* rhombohedral LaRb2CsI6 [R3, no. 146]: r2SCAN+D3(BJ) directionally averaged hole effective mass (harmonic mean) 6.799 mₑ
* monoclinic Ni2RhY [C2/m, no. 12]: PET-OMat-S (machine-learned potential) V/N 15.1 Å³ per atom
* orthorhombic OsB2 [Pmmn, no. 59], 1.5 GPa: r2SCAN meta-GGA V/N 9.1 Å³ per atom [measured: OsB2 (Pmmn) at ambient pressure: volume 9.14 Å³/atom (diffraction)]
* TiNi2Si2 [I4/mmm]: PET-OMat-S (machine-learned potential) GH 54.77 GPa, Hill-averaged Young's modulus 147.7 GPa, C11 191.2 GPa, C12 129.8 GPa, C13 146.5 GPa, C33 265.7 GPa
* orthorhombic Al2TiMg5 [C222, no. 21]: r2SCAN meta-GGA average DOS within approximately ±0.2 eV of the Fermi level 0.475 states/eV per atom, spin polarization around the Fermi energy -8.31 %, maximum atom-resolved spin moment 1.513 Bohr magnetons
* ZrRuRhGa [F-43m]: PET-OMat-S (machine-learned potential) ΔEf -0.75 eV per atom
* monoclinic YLiI4 [C2/m, no. 12]: HSE06+D3 V/N 38.1 Å³ per atom
* orthorhombic HfSe2 [Pbca, no. 61]: r2SCAN meta-GGA lowest zone-centre optic mode frequency (negative when imaginary) 46.39 cm-1
* monoclinic ordered MgSn0.5Ge0.5O3 [C2/m, no. 12]: DFT (PBEsol) lowest zone-centre optic mode frequency (negative when imaginary) 76.25 cm-1, orientationally averaged electronic relative permittivity εr,∞ 4.150, long-wavelength index of refraction (isotropic average) 2.037
* CdGeI4 [P2/m]: rVV10 calculated VBM–CBM gap 1.43 eV
* cubic AlCuC4N4 [P-43m, no. 215]: HSE06 hybrid DFT calculated direct gap Eg,dir 4.571 eV
* tetragonal NiRu2Y3 [P4/mmm, no. 123], under biaxial strain of +2% in the (110) plane, other dimensions fixed: SevenNet-0 (machine-learned potential) lowest zone-centre optic mode frequency (negative when imaginary) 51.79 cm-1
* tetragonal Sn2InAg [P4/mmm, no. 123]: HSE06 hybrid DFT bulk elastic modulus 49 GPa
* orthorhombic Al2PtCu [Cmmm, no. 65], in the unit cell of IrPtAl2: N12 average DOS within approximately ±0.2 eV of the Fermi level 0.256 states/eV per atom, avg. Fermi velocity vF 8.508 10⁵ m/s
* rhombohedral ordered Ga0.75Al0.25As0.5Sb0.5 [R3m, no. 160], +1% strain applied along the [1-100] axis: GAM E(ε) − E(0) 0.513 meV atom⁻¹, longitudinal stress in uniaxial tension (+) or compression (−) 0.746 GPa
* cubic InMgPt [F-43m, no. 216]: DFT (PBEsol) (remark: doubtful) E_mix (ref. PtIn2 and PtMg2, both Fm-3m) -48.06 meV atom⁻¹
* trigonal ordered MoSSe0.5Te0.5 [P3m1, no. 156]: r2SCAN+rVV10 ΔEf -0.53 eV per atom
* VRu2Si [Fm-3m], at 10 GPa: HSE06 hybrid DFT (remark: not the ground state) lowest zone-centre optic mode frequency (negative when imaginary) 259.5 cm-1
* Nb6MoPt [Pm-3]: HSE06 hybrid DFT V/N 17.3 Å³ per atom
* orthorhombic InSc2Hf6 [Immm, no. 71]: rev-vdW-DF2 average DOS within approximately ±0.4 eV of the Fermi level 1.133 states/eV per atom
* orthorhombic AlCuTi [Imma, no. 74]: BEEF-vdW ΔEf -0.30 eV per atom
* trigonal In2ScN3 [P3m1, no. 156]: PET-MAD-S 1.6 (machine-learned potential) C44 42.32 GPa, ν_VRH 0.332, aggregate compressional wave velocity VP 5.953 km/s, polycrystalline shear wave velocity 2.985 km/s, θD^el 401.8 K
* monoclinic WVSb4 [Cm, no. 8]: PET-OMAD-S (machine-learned potential) (remark: without LO-TO splitting) top zone-centre optical mode 270 cm-1
* cubic AlNi2Mg [Fm-3m, no. 225]: PET-OMAD-S (machine-learned potential) (remark: without LO-TO splitting) top zone-centre optical mode 345 cm-1